{"compound": "Al2GaInP4", "space_group": "#8", "method": "LDA", "atomic volume [Å³ per atom]": 21}
{"compound": "SrTl2", "space_group": "P63/mmc", "method": "PBEsol", "atomic volume [Å³ per atom]": 30, "measured": "volume = 30.53 Å³/atom (diffraction)"}
{"compound": "WRu11", "space_group": "R32", "method": "PBE", "atomic volume [Å³ per atom]": 14}
{"compound": "C2HfSi", "space_group": "#186", "system": "P3m1 chemical order, 50% hetero-pairs", "method": "optB88-vdW", "atomic volume [Å³ per atom]": 13}
{"compound": "Ga2LaO6Y", "space_group": "#123", "system": "at p = 4 GPa", "method": "PET-OMat-S (machine-learned potential)", "atomic volume [Å³ per atom]": 11}
{"compound": "MgS5Zn4", "space_group": "#160", "method": "PBEsol", "atomic volume [Å³ per atom]": 20}
{"compound": "LaSbTe3", "space_group": "P21/m", "method": "LDA", "atomic volume [Å³ per atom]": 31}
{"compound": "PdV3Zn8", "space_group": "#123", "method": "PBE", "remark": "not the ground state; doubtful", "atomic volume [Å³ per atom]": 14}
{"compound": "BaO6SrZr2", "space_group": "#42", "method": "PBEsol", "remark": "doubtful: the cells may differ in a second way, such as a distortion that only some of them made, so their differences needn't come from the stated change", "atomic volume [Å³ per atom]": 14}
{"compound": "B11 AgTi", "space_group": "#129", "system": "ε_[001] = +0.75%, uniaxial", "method": "EAM (force field)", "atomic volume [Å³ per atom]": 18, "measured": "unstrained AgTi (P4/mmm): volume = 17.17 Å³/atom (diffraction)"}
{"compound": "Hg2O4S", "space_group": "#13", "system": "(001) biaxial strain, ε = -2%", "method": "rev-vdW-DF2", "atomic volume [Å³ per atom]": 17, "measured": "unstrained Hg2O4S (P2/c): volume = 16.59 Å³/atom (295 K, diffraction)"}
{"compound": "Sr2MoNbO6", "space_group": "P4/mmm", "method": "LDA", "atomic volume [Å³ per atom]": 12}
{"compound": "GePb", "space_group": "#216", "method": "LDA", "atomic volume [Å³ per atom]": 31}
{"compound": "Ga5Al3N8", "space_group": "P3m1", "method": "r²SCAN", "atomic volume [Å³ per atom]": 11}
{"compound": "B2La4N5", "space_group": "#12", "system": "ε_[100] = +0.8%, uniaxial", "method": "CHGNet 0.3.0 (machine-learned potential)", "atomic volume [Å³ per atom]": 15}
{"compound": "Mn2Co", "space_group": "Fmmm", "method": "PET-OMat-S (machine-learned potential)", "atomic volume [Å³ per atom]": 11}
{"compound": "CrO4Pd2", "space_group": "#227", "method": "PBE+U", "atomic volume [Å³ per atom]": 12}
{"compound": "Fe2Hf", "space_group": "#227", "method": "SevenNet-0 (machine-learned potential)", "atomic volume [Å³ per atom]": 14}
{"compound": "RuSi2", "space_group": "#225", "method": "PBE", "atomic volume [Å³ per atom]": 15}
{"compound": "MgO2Zn", "space_group": "#166", "system": "(0001) biaxial strain, ε = -1%", "method": "rigid-ion Morse (force field)", "atomic volume [Å³ per atom]": 9}
{"compound": "C2N3Ti5", "space_group": "#139", "method": "PBE", "atomic volume [Å³ per atom]": 10}
{"compound": "N6Ta5", "space_group": "#193", "system": "(0001) biaxial strain, ε = -2%", "method": "PET-MAD-S 1.6 (machine-learned potential)", "atomic volume [Å³ per atom]": 11, "measured": "unstrained N6Ta5 (P63/mcm): volume = 10.92 Å³/atom (diffraction)"}
{"compound": "33R-CSi", "method": "r²SCAN", "atomic volume [Å³ per atom]": 10, "measured": "CSi (P3m1): volume = 10.34 Å³/atom (diffraction)"}
{"compound": "Al4SSe3", "space_group": "#156", "method": "PBE+D3(BJ)", "remark": "doubtful", "atomic volume [Å³ per atom]": 24}
{"compound": "Al2Ga3InP6", "space_group": "#146", "method": "PET-MAD-S 1.6+D3(BJ) (machine-learned potential)", "atomic volume [Å³ per atom]": 21}
{"compound": "AuGaScY", "space_group": "#215", "method": "PET-MAD-S 1.6 (machine-learned potential)", "atomic volume [Å³ per atom]": 21}
{"compound": "AlAs4BGa2", "space_group": "#156", "system": "ε_[1-100] = -1.5%, uniaxial", "method": "GFN1-xTB (tight binding)", "atomic volume [Å³ per atom]": 20}
{"compound": "As2Sn3", "space_group": "#224", "method": "PET-OMat-S (machine-learned potential)", "atomic volume [Å³ per atom]": 32}
{"compound": "Ca2O6TiZr", "space_group": "#123", "system": "at p = 4.5 GPa", "method": "PBEsol", "atomic volume [Å³ per atom]": 12}
{"compound": "Ga4In4SSe7", "space_group": "#156", "method": "r²SCAN+D3(BJ)", "atomic volume [Å³ per atom]": 27}
{"compound": "NbSe6Sr2Ti", "space_group": "#123", "method": "SevenNet-0 (machine-learned potential)", "atomic volume [Å³ per atom]": 27}
{"compound": "α-AlH6Li3", "system": "ε_[0001] = +3%, uniaxial", "method": "PBEsol", "atomic volume [Å³ per atom]": 9, "measured": "unstrained AlH6Li3 (R-3): volume = 8.94 Å³/atom (diffraction)"}